Simulation summary

Bi7Ta3O18 in P1, no. 1
functional: DFT-r2SCAN
atomic volume: 14.7 Å^3/atom
lab value: volume = 14.47 Å³/atom (293 K, diffraction)